Benchmark for EuHP4O12 (P-1)

### Volume
| source | value | notes |
|---|---|---|
| r²SCAN | 12.86 Å³/atom | calculated |
| experiment | 13.01 Å³/atom | diffraction |